{"formula": "rock-salt silver fluoride", "sg": "Fm-3m", "case": "+2.25% biaxial strain in the (001) plane", "xc": "PET-MAD-S 1.6 (machine-learned potential)", "volume per atom [Å³ per atom]": 15.2, "measured": "unstrained AgF (Fm-3m): volume = 14.89 Å³/atom (diffraction)"}
{"formula": "calcium lanthanum sulfide (CaLa2S4)", "sg": "I-42d", "case": "+2% biaxial strain in the (001) plane", "xc": "vdW-DF2", "electron effective mass [mₑ]": 0.66}
{"formula": "KFe2Se3", "sg": "Cmcm", "xc": "DFT (PBE)", "remark": "doubtful", "N(E) within ~0.4 eV of E_F [states/eV per atom]": 0.653}
{"formula": "Nb6InSi", "sg": "Pm-3", "xc": "DFT (PBEsol)", "theoretical electronic band gap [eV]": 0.00}
{"formula": "indium(III) telluride (In2Te3)", "case": "two-dimensional (2D) nanosheet, +2.25% biaxial strain in its plane", "xc": "DFT-LDA", "theoretical electronic band gap [eV]": 0.00}
{"formula": "Ag4Cr3NiO8", "sg": "P2/m", "xc": "PBE+U", "formation energy [eV/atom]": -1.36}
{"formula": "GeBi2Sb2Te7", "sg": "P-3m1", "xc": "rev-vdW-DF2", "remark": "doubtful: the gap is so narrow that the bands may be inverted", "hole eff. mass (directional harmonic avg.) [mₑ]": 0.064}
{"formula": "lithium tellurite (Li2TeO3)", "sg": "C2/c", "case": "-1.2% biaxial strain in the (001) plane", "xc": "HSE06@PBE", "theoretical E_g (direct) [eV]": 4.802}
{"formula": "WC-type niobium nitride", "case": "-3.6% biaxial strain in the (10-10) plane", "xc": "DFT-LDA", "volume per atom [Å³ per atom]": 10.0, "measured": "unstrained NbN (P-6m2): volume = 10.44 Å³/atom (diffraction)"}
{"formula": "BN", "sg": "P-6m2", "case": "+2% biaxial strain in the (0001) plane", "xc": "GFN1-xTB (tight binding)", "strain energy per atom [meV/atom]": 23.42, "average in-plane stress (tensile positive) [GPa]": 19.41}
{"formula": "Mn2PI", "sg": "P3m1", "xc": "DFT-LDA", "net spin moment [μB/atom]": 0.02}
{"formula": "GaAlN2", "sg": "P3m1", "xc": "DFT-LDA", "theoretical electronic band gap [eV]": 2.70}